[r2SCAN] HfSiS [P4/nmm]: a = 3.518 Å, length of lattice vector c = 8.026 Å; vs experimental value: a = 3.52, c = 8 Å (tetragonal PbFCl type)
[r2SCAN] CuIr4Y2P3 [P-4m2], C substitutional on P (4-fold site), 1 in 12: a = 4.032 Å, length of lattice vector c = 9.799 Å, doped-site bond distance d_avg, averaged over the 4 nearest neighbours = 2.079 Å, ΔV/V (per-atom volumes) = -0.492 %
[r2SCAN] A15 AuV3 [Pm-3n], Ti substitutional on Au, 1 in 8: a = 4.839 Å, doped-site bond distance d_avg, averaged over the 12 nearest neighbours = 2.664 Å, ΔV/V (per-atom volumes) = -0.050 %
[r2SCAN] Ti3La4O12 [R-3], Mo substitutional on Ti (site 2 of 2), 1 in 6: a = 5.587 Å, length of lattice vector c = 26.17 Å, doped-site bond distance d_avg, averaged over the 6 nearest neighbours = 2.012 Å, ΔV/V (per-atom volumes) = 0.722 %
[HSE06] MgAl2O4 [Cmcm], P substituting for O (next to 2 Al and 2 Mg), 1 in 40: a = 2.774 Å, b = 9.233 Å, length of lattice vector c = 9.554 Å, doped-site bond distance d_avg, averaged over the 4 nearest neighbours = 2.249 Å, ΔV/V (per-atom volumes) = 2.994 %
[r2SCAN] Ga6Al2P7Sb [P1], In substituting for Al (next to 2 P and 2 Sb), 1 in 4: a = 3.933 Å, b = 8.785 Å, length of lattice vector c = 10.44 Å, doped-site bond distance d_avg, averaged over the 4 nearest neighbours = 2.597 Å, ΔV/V (per-atom volumes) = 1.281 %
[r2SCAN] ZnCoBa2N [P4/mmm], Mg substitutional on Zn, 1 in 6: a = 5.821 Å, length of lattice vector c = 3.525 Å, doped-site bond distance d_avg, averaged over the 10 nearest neighbours = 3.464 Å, ΔV/V (per-atom volumes) = 0.944 %
[r2SCAN] NbTaTi [I4mm]: a = 3.312 Å, length of lattice vector c = 9.690 Å, mass density = 10.05 g/cm^3, mean NN distance = 2.815 Å, smallest interatomic separation = 2.796 Å